Computed values

When AlNi2RuC in P4/mmm is calculated with DFT-PBEsol, the V/N is 11.1 Å³ per atom.
When CsPbCO3F in P-6m2 is calculated with LAK, the calculated smallest valence-to-conduction band gap at the same k-point is 4.270 eV.
When Cr2MoTaC2 in Pm is calculated with SevenNet-l3i5 (machine-learned potential), the K0 is 260 GPa.
We ran DFT-PBEsol on V2NaScO7 in C2 (remark: doubtful) and found that its hole effective mass (harmonic mean over directions) is 4.314 m₀.
We ran DFT-r2SCAN on ZrPt2TeSe5 in Cm (remark: without LO-TO splitting) and found that its ω_max(Γ) is 261 cm^-1.
When Mo2ZrSiC4 in P3m1 is calculated with DFT-PBEsol, the mean density of states in a window of roughly ±0.2 eV centred on EF is 0.337 states/eV per atom.
When Rh2CoAs in I4/mmm is calculated with DFT-r2SCAN, the magnetic moment per atom is 0.57 μ_B/atom.
When ramsdellite titanium(IV) oxide ([001] axis strained uniaxially by +1.2%) is calculated with r2SCAN+D3(BJ), the energy difference ΔE with respect to the unstrained lattice is 0.396 meV atom⁻¹ and the applied uniaxial stress (σ > 0 for tension) is 0.972 GPa.
When KHBr2 in I4/mcm is calculated with DFT-r2SCAN, the V/N is 27.7 Å³ per atom.
When MnTeS2 in R-3m (+1% (0001) biaxial strain) is calculated with DFT-PBEsol, the strain perpendicular to the (0001) plane is -0.534 %.
We ran vdW-DF-cx on ZnRu in P4/mmm (at the lattice parameters of FeZn) and found that its mean density of states in a window of roughly ±0.2 eV centred on EF is 1.224 states/eV per atom and its average Fermi velocity is 4.335 10⁵ m/s.
When Ba3Ge2Si2 in Immm (at 1.5 GPa) is calculated with DFT-r2SCAN, the a is 4.137 Å, the b-axis lattice constant is 5.041 Å, the c lattice constant is 19.04 Å, the ρ is 5.131 g/cm³, the mean nearest-neighbour (NN) spacing is 2.856 Å and the d_min(Si–first shell) is 2.396 Å.
When Na2FeC5N6H4O3 in Pnnm (-3% (001) biaxial strain) is calculated with DFT-PBEsol (remark: without LO-TO splitting), the ω_max(Γ) is 3662 cm^-1. Experimentally, unstrained Na2FeC5N6H4O3 (Pnnm) has a highest zone-centre phonon of 3630 cm⁻¹ (FTIR).
We ran DFT-r2SCAN on MoTiHf4 in Amm2 (at 4 GPa) and found that its a is 3.303 Å, its b-axis lattice constant is 4.798 Å, its c lattice constant is 14.90 Å, its ρ is 12.06 g/cm³, its mean nearest-neighbour (NN) spacing is 2.826 Å and its d_min(Mo–first shell) is 2.699 Å.
We ran DFT-HSE06 on Mo2LaSi2C in P4/mmm (remark: doubtful: it includes the strain energy of another functional's geometry) and found that its E_f is -0.53 eV atom⁻¹.
When Al3Ni2CoRu2 in R3m (+3% strain along the [1-100] axis, no transverse cell relaxation) is calculated with DFT-PBEsol, the mean density of states in a window of roughly ±0.2 eV centred on EF is 0.791 states/eV per atom, the spin polarization around the Fermi energy is -51.37 %, the largest atomic spin magnetic moment is 1.736 Bohr magnetons, the energy difference ΔE with respect to the unstrained lattice is 11.13 meV atom⁻¹ and the applied uniaxial stress (σ > 0 for tension) is 9.248 GPa.
We ran DFT-HSE06 on ZnCuAgY3Mg3 in P-6 and found that its calculated energy band gap is 0.00 eV.
When caesium hexachlorotantalate (CsTaCl6) in R-3 is calculated with DFT-r2SCAN, the E_f is -1.84 eV atom⁻¹. Experimentally, CsTaCl6 (phase not stated) has a formation enthalpy of -1410 kJ/mol (single crystal, 298 K).
When Ti3Pb in Pm-3m is calculated with PBEsol+DMFT, the long-time d-shell moment in the paramagnet (maximum over sites) is 0.429 Bohr magnetons, the highest instantaneous on-site magnetic moment of the d electrons is 1.718 Bohr magnetons and the quasiparticle mass renormalization is 1.408.
When Cu2Sc2S5 in P4_2/m is calculated with DFT-HSE06, the V/N is 18.6 Å³ per atom.
We ran DFT-r2SCAN on Cu2MgSiSSe3 in Cm (+0.8% (001) biaxial strain) and found that its conduction-band effective mass is 0.19 m₀.
When Ir6MoNb in P-6m2 is calculated with DFT-PBEsol, the E_f is -0.50 eV atom⁻¹.
We ran r2SCAN+rVV10 on BaGe3O4 in P-62c and found that its hole effective mass (harmonic mean over directions) is 0.809 m₀.
When C4H6I2N2Zn in Cmcm (at 8 GPa) is calculated with MS1 (remark: doubtful), the hole effective mass (harmonic mean over directions) is 0.582 m₀.